Computed values

DFT (r2SCAN) predicts that Bi3LuO6 (No. 148) has an average volume per atom of 16.9 A^3/atom.
rev-vdW-DF2 predicts that FSbSe2Sr (No. 129) has an E_f of -1.78 eV per atom.
DFT (r2SCAN) gives CoNiSi4 (No. 166) an E_f of -0.42 eV per atom.
DD-RSH-CAM with spin-orbit coupling predicts that N3TaZn2 (No. 36) has a computed electronic band gap of 4.02 eV. As measured, N3TaZn2 (alloy, P63mc) has a band gap of 2.4 eV (film, UV-Vis absorption).
r²SCAN+U gives β-copper diarsenate a modulus of rigidity of 37 GPa and an E of 99 GPa.
phonons at Γ and the response to a field (r²SCAN+rVV10) predicts that chalcopyrite magnesium germanium diarsenide has a static dielectric constant used in AMSET of 12.0 and an effective polar phonon energy of 37 meV.
DFT (r2SCAN) gives YPtSb (F-43m) a volumetric mass density of 9.44 g/cm³, an E_compound − E_competing phases of -173 meV atom⁻¹ and a cohesion energy of 5.47 eV per atom.
DFT (r2SCAN) predicts that TiVGeC (P63mc) (remark: the magnetic order is undecided) has a maximum local magnetic moment of 0.39 μ_B, a μ_0M_s of 0.11 T, a Fermi-level spin polarization magnitude of 1 % and an energy of the lowest non-ferromagnetic order relative to the ferromagnetic state of 2 meV per magnetic atom.
hybrid DFT (HSE06) gives CPdZr3 (No. 63) a total magnetic moment per atom of 0.00 μB/atom.
DFT (r2SCAN) predicts that the (211) surface of SrLa2O4 (Fd-3m) (remark: may be polar) has a surface energy γ of 0.97 J/m².
DFT (r2SCAN) gives Ca4Au5Ge3 (P-6m2) a second-largest principal plasma energy ħω_p as a fraction of the largest of 0.47, an α_sol (flat surface) of 39 %, a daylight transmittance at a film thickness of 10 nm of 30 %, a −Re(ε)/Im(ε) at a wavelength of 633 nm of 0.00, a R at 633 nm of 47 % and a reflectance contrast between polarisations at 633 nm of 24 points.
r²SCAN+rVV10 gives IrPSe4 (No. 10) a volumetric mass density of 6.94 g/cm³, an E_compound − E_competing phases of 94 meV atom⁻¹ and a cohesion energy of 3.93 eV per atom.
hybrid DFT (HSE06) predicts that SrDy2O4 (Fd-3m) (remark: 4f levels left out) has a computed E_g (direct) of 5.34 eV.
r²SCAN+rVV10 gives wurtz-stannite Cu2MgS4Si an a-axis lattice thermal conductivity at 300 K (r2SCAN, phonon BTE) of 5.50 W/mK, a lattice thermal conductivity along the b axis at 300 K (BTE, r2SCAN) of 4.19 W/mK, a lattice thermal conductivity κ_L in the c direction at 300 K from the phonon BTE with the r2SCAN functional of 5.16 W/mK, a Λ_50 at 300 K (phonon BTE, r2SCAN) of 132.2 nm, an isotropic average of the lattice thermal conductivity tensor at 300 K without isotopic disorder (phonon Boltzmann equation, r2SCAN meta-GGA) of 4.98 W/mK and a four-phonon scattering rate of heat-carrying phonons normalized to their total rate at 300 K (Boltzmann equation, r2SCAN functional) of 11.9 %.
DFT (r2SCAN) predicts that rorisite (calcium chlorofluoride) has a modulus of rigidity of 30 GPa and an E of 75 GPa.
r²SCAN+rVV10 predicts that Cd2MgSe4Zn (No. 82) has an E_f of -0.93 eV per atom.
r²SCAN+rVV10 gives Ca4Nb6O19 (No. 197) an E_f of -3.08 eV per atom.
Boltzmann equation in PET-MAD, on a structure that the potential relaxed and DFT didn't predicts that ordered Hg0.5Cd0.5S (No. 156) (temperature: 300, grain: 20) has a κ_C/(κ_P + κ_C) at 300 K (phonon BTE, ML potential) of 6.00 %, a fractional four-phonon scattering rate Γ_4/Γ_tot of heat-carrying phonons at 300 K from the Boltzmann transport equation (BTE) using an ML interatomic potential of 37.0 %, a cutoff MFP giving half of the total lattice thermal conductivity at 300 K by the BTE with a machine-learned force field of 9.6 nm, an a-axis lattice thermal conductivity at 300 K (BTE, machine-learned potential) of 1.69 W/mK, a phononic thermal conductivity κ_ph parallel to the crystallographic b axis at 300 K from the BTE with a machine learning potential (MLP) of 1.69 W/mK and a lattice thermal conductivity along [001] at 300 K obtained by solving the BTE with MLIP force constants of 1.18 W/mK.
hybrid DFT (HSE06) predicts that Ba3Ga2O6 (No. 139) has a computed E_g (direct) of 2.94 eV and a computed fundamental gap including spin–orbit effects of 2.42 eV.
DFT (r2SCAN) predicts that the Co4MnTi3 (11-20) surface (No. 166) has a surface energy γ of 2.47 J/m².
DFT (r2SCAN) predicts that In3Se2 (No. 166) has a bulk modulus B_0 of 38 GPa.
DFT (r2SCAN) gives N5Sc4Zr (No. 71) a volumetric mass density of 4.93 g/cm³, an E_compound − E_competing phases of 4 meV atom⁻¹, a cohesion energy of 6.74 eV per atom and a DOS at E_F of 0.14 per eV per atom.
DFT (r2SCAN) gives Na2O4SnZn (No. 7) a computed electronic band gap of 2.32 eV.
HSE06+D3 gives Au2BeSiTe4 (No. 82) an E_f of -0.10 eV per atom.